HfCoNiSi2 (I-4m2), -2.4% biaxial strain in the (001) plane; r²SCAN; D(E) averaged from about 0.2 eV below to about 0.2 eV above EF: 0.639 states/eV per atom; ⟨σ∥⟩ (tension positive): -7.667 GPa
NaBiTe2 (P3m1); PW91; reciprocal of the direction-averaged inverse hole effective mass: 0.354 mₑ
BaSb2 (P21/m); PBE+D3(BJ) (remark: doubtful); D(E) averaged from about 0.2 eV below to about 0.2 eV above EF: 0.134 states/eV per atom
Zn3B2Ge3C2 (P-6m2); PET-OMat-S (machine-learned potential); atomic volume: 13.3 A^3/atom
Cd2HgBr3I3 (I-4m2), at 0.5 gigapascals; PBE+D3(BJ); atomic volume: 32.5 A^3/atom
Ti3Sn (Cmcm), +1% biaxial strain in the (010) plane; GGA-PBE; atomic volume: 18.1 A^3/atom
Mg2SbBr (R3m); PBE+D3(BJ) (remark: doubtful); c44: 8.50 GPa; VRH Poisson's ratio: 0.389
ordered ScIn0.5Ga0.5O3 (R3), R3 ordering, 100% unlike pairs; GGA-PBE; atomic volume: 11.8 A^3/atom
Ag5InSn2 (Pmm2), at 4 gigapascals; SCAN; D(E) averaged from about 0.2 eV below to about 0.2 eV above EF: 0.239 states/eV per atom
Sc5N4P (R-3m), under biaxial strain of +1.5% in the (11-20) plane; GGA-PBE; atomic volume: 12.9 A^3/atom
Mo3Al5 (P4/mmm); LDA; atomic volume: 14.5 A^3/atom
Ti3AlC2 (P63/mmc); PET-OMAD-S (machine-learned potential); atomic volume: 12.4 A^3/atom
GeSi2C2 (R3m); GGA-PBEsol; a-axis lattice constant: 3.206 Å; unit cell dimension c: 41.68 Å; calculated density: 4.103 g/cm³; average nearest-neighbor distance ⟨dNN⟩: 1.960 Å; min. Si–1NN distance: 1.875 Å; longest Si–X distance (X = first-shell neighbor): 2.359 Å
CoNi2Sn6 (I4/mmm), under biaxial strain of -2.4% in the (001) plane; GGA-PBEsol; strain component in the direction normal to (001): 2.098 %
ordered ScGa0.5Al0.5O3 (R3); GGA-PBEsol; atomic volume: 10.2 A^3/atom
AlCo (Pm-3m), using the TiCo cell parameters; GGA-PBEsol (remark: doubtful); elastic Debye temperature θD: 538.4 K; vs experimental value: unstrained AlCo (Pm-3m): Debye temperature 630 K (calorimetric, adiabatic low-temperature calorimetry)
TiZrGe (Cmcm); r²SCAN; atomic volume: 18.4 A^3/atom
Li3Ni4O4F3 (I4/mmm); r²SCAN; maximum local spin moment: 1.610 μ_B
ordered TiMoSe0.5Te3.5 (P3m1); GGA-PBE (remark: doubtful: it includes the strain energy of another functional's geometry); enthalpy of formation: -0.46 eV per atom
ordered InGa0.5Al0.5O3 (R3); MACE-MPA-0 (machine-learned potential); Hill shear modulus: 81.03 GPa; E_Hill: 211.3 GPa; c11: 309.3 GPa; c12: 138.9 GPa; c13: 107.4 GPa; c33: 293.8 GPa
ordered ZrGe0.5Si0.5O4 (I-4), (001) in-plane biaxial strain of -3%, no out-of-plane cell relaxation; HSE06@PBE; calculated bandgap: 6.56 eV
CdIn2Se2Te2 (Aem2); MACE-MPA-0 (machine-learned potential); enthalpy of formation: -0.49 eV per atom
ordered Sn0.5Ge0.5O2 (Cmmm), -1.5% [001] uniaxial strain; HSEsol; calculated bandgap: 2.86 eV
MoNbSe4 (P-6m2); MS2; D(E) averaged from about 0.2 eV below to about 0.2 eV above EF: 0.453 states/eV per atom
TiTaSi2 (P-6m2); GGA-PBE; wavenumber of the lowest-lying optical phonon at the Brillouin zone centre (negative if imaginary): 132.1 cm-1
ordered SrSnSe1.5Te1.5 (Cm); GGA-PBEsol; Sr-site bond distance averaged over the first neighbor shell: 3.267 Å
WP (tungsten phosphide) (P-6m2); GGA-PBE; calculated density: 12.17 g/cm³; average nearest-neighbor distance ⟨dNN⟩: 2.468 Å; a-axis lattice constant: 3.244 Å; unit cell dimension c: 3.215 Å; mean bond length between the W site and its 6 nearest neighbours: 2.468 Å; vs experimental value: WP (Pnma): density 12.4 g/cm³
Ga2NP (R3m); PET-OMAD-S (machine-learned potential) (remark: without LO-TO splitting); top zone-centre optical mode: 561 cm-1
Ti2GeO2, 2D sheet, using the Ta2GeO2 cell parameters; AM05; work function Φ: 5.31 eV
ordered Ge1.5Si1.5N4 (Pm), under biaxial strain of -1% in the (001) plane; GGA-PBE; longest Si–X distance (X = first-shell neighbor): 1.776 Å; strain component in the direction normal to (001): 0.778 %
cubic Cs3AlF6 (Fm-3m), +2% uniaxial strain along [111]; GGA-PBEsol; atomic volume: 19.6 A^3/atom; vs experimental value: unstrained Cs3AlF6 (Fm-3m): volume 20.26 Å³/atom (diffraction)
SnGe2WO8 (Cmm2); SCAN; D(E) averaged from about 0.4 eV below to about 0.4 eV above EF: 0.188 states/eV per atom